Formula & Space group & experiment & Method & Result \\
\hline
CdPd & Pm-3m, no. 221 & CdPd (P4/mmm): volume 16.64 Å³/atom (diffraction) & DFT-HSE06 & mean atomic volume 17.2 Å³/atom \\
Ga3Nb2Si & Fddd, no. 70 & - & DFT-PBEsol & mean density of states in a window of roughly ±0.4 eV centred on EF 0.442 states/eV per atom \\